Computed values

Ir2GaB2 (space group I4/mmm, tetragonal) | hybrid DFT (HSE06) | theoretical band gap: 0.0 eV
tungsten diselenide (WSe2) (space group P-6m2, hexagonal), 2 GPa | HSE06+D3 | theoretical lowest direct band-gap energy E_dir: 2.223 eV [expt.: WSe2 (2H, P63/mmc) at ambient pressure: smallest direct gap = 1.73 eV]
lithium aluminum selenide (LiAlSe2) (space group I-42d, tetragonal), -1.6% axial strain in the [100] direction | PET-OMAD-S (machine-learned potential) | mean atomic volume: 23 Å³ per atom
LiRuBi2O6 (space group R3, rhombohedral) | PBEsol+DMFT (remark: not the ground state) | largest long-lived d-shell local moment in the paramagnetic state: 2.286 μ_B | largest instantaneous d-shell magnetic moment: 2.609 μ_B
CuAu5In2 (space group Pmm2, orthorhombic) | MACE-MPA-0 (machine-learned potential) | arithmetic mean of the Voigt and Reuss shear moduli: 14.67 GPa | Hill-averaged Young's modulus: 42.03 GPa | Poisson's ratio (Voigt–Reuss–Hill average): 0.433 | longitudinal wave speed cL in a polycrystal: 2.920 km s⁻¹ | vt (polycrystal): 1.006 km s⁻¹ | θD^el: 129.2 K
RuSi2 (space group P4/mmm, tetragonal) | DFT (PBEsol) | mean atomic volume: 14 Å³ per atom
potassium hexafluoroplatinate(IV) (K2PtF6) (space group P-3m1, trigonal) | DFT (LDA) | ΔEf: -2.4 eV atom⁻¹ [expt.: formation enthalpy = -2055 kJ/mol (at 298 K, by solution calorimetry)]
NaLiV2S4 (space group P-3m1, trigonal) | DFT (PBEsol) | ΔEf: -1.2 eV atom⁻¹
Rb2NaFeBr6 (space group Immm, orthorhombic), up-up-down spin configuration | optPBE-vdW | net magnetic moment μ: 0.2 μB/atom
Fe4N3 (space group I4/mmm, tetragonal), ↑↓↑↓ spin stacking of (100) planes | hybrid DFT (HSE06) | theoretical band gap: 0.0 eV
Sr2ZrSnO6 (space group Pmm2, orthorhombic) | SevenNet-l3i5 (machine-learned potential) | bulk modulus K: 134 GPa
Sc2Y2GaN5 (space group R-3m) | r²SCAN+SOC (remark: doubtful: it includes the strain energy of another functional's geometry) | ΔEf: -1.6 eV atom⁻¹
cupric oxide (CuO) (space group P3_221, trigonal) | rev-vdW-DF2 | density of states N(E) averaged over approximately EF ± 0.4 eV: 0.716 states/eV per atom
Cs2AlGaC4O12 (space group P-1, triclinic) | DFT (r2SCAN) | first-shell Cs bond distance (max.): 3.083 Å
gaspéite (nickel carbonate), +2% axial strain in the [1-100] direction | DFT (PBEsol) (remark: not the ground state; doubtful) | me*: 2.46 m₀
VW7 (space group P4/mmm, tetragonal) | TPSS | theoretical band gap: 0.0 eV
Fe14AlSn (space group Cmmm, orthorhombic), under biaxial strain of +2% in the (010) plane, other dimensions fixed | DFT (r2SCAN) | net magnetic moment μ: 2.3 μB/atom
H4MnO2Cl2 (space group C2/m, monoclinic), -3% axial strain in the [001] direction | DFT (r2SCAN) (remark: not the ground state) | largest on-site spin moment: 4.548 μ_B | E(ε) − E(0): 1.769 meV per atom | σ (uniaxial, tension positive): -1.273 GPa
bcc vanadium, biaxial ε∥ = -1%, (111) plane | DFT (r2SCAN) | mean atomic volume: 13 Å³ per atom [expt.: unstrained V (Im-3m): volume = 13.94 Å³/atom (diffraction)]
Y3Ni2MnAl3 (space group P-62m, hexagonal) | DFT (r2SCAN) | net magnetic moment μ: 0.4 μB/atom
Al8N2P4SbAs (space group Amm2, orthorhombic) | PET-OMat-S (machine-learned potential) | mean atomic volume: 19 Å³ per atom
SiP2O6F2 (space group P-3, trigonal), biaxial ε∥ = +1.5%, (0001) plane | HSE06+D3 | mean atomic volume: 12 Å³ per atom
Y6N5F (space group C2/m, monoclinic), biaxial ε∥ = +2%, (001) plane | PET-MAD-S 1.6 (machine-learned potential) | E(ε) − E(0): 11.83 meV per atom | mean in-plane stress σ∥ (positive = tensile): 6.124 GPa
D019 Co3Pt (space group P63/mmc), spins parallel | PBEsol+SOC | net magnetic moment μ: 1.4 μB/atom
DyCu3B2 (space group P6/mmm, hexagonal) | hybrid DFT (HSE06) | theoretical band gap: 0.0 eV
TaCrPt6 (space group P-6m2, hexagonal) | DFT (PBEsol) | theoretical band gap: 0.0 eV
GaPd6Te (space group P4/mmm, tetragonal) | PET-OMat-S (machine-learned potential) | ΔEf: -0.3 eV atom⁻¹
Nb2Mn3Mo (space group R-3m, rhombohedral) | r²SCAN+rVV10 (remark: doubtful) | net magnetic moment μ: 0.8 μB/atom
Ti2Co3Zn (space group R-3m, rhombohedral) | DFT (PBEsol) | mean atomic volume: 12 Å³ per atom
OCl2 (space group I41/amd), at 2 GPa | HSEsol | theoretical lowest direct band-gap energy E_dir: 2.965 eV
Pb4Sn3Te7 (space group R3m, rhombohedral) | vdW-DF-C09 (remark: doubtful: it includes the strain energy of another functional's geometry) | ΔEf: -0.4 eV atom⁻¹
Hf3GeO (space group Cmcm, orthorhombic) | DFT (r2SCAN) | first-shell Ge bond distance (max.): 2.807 Å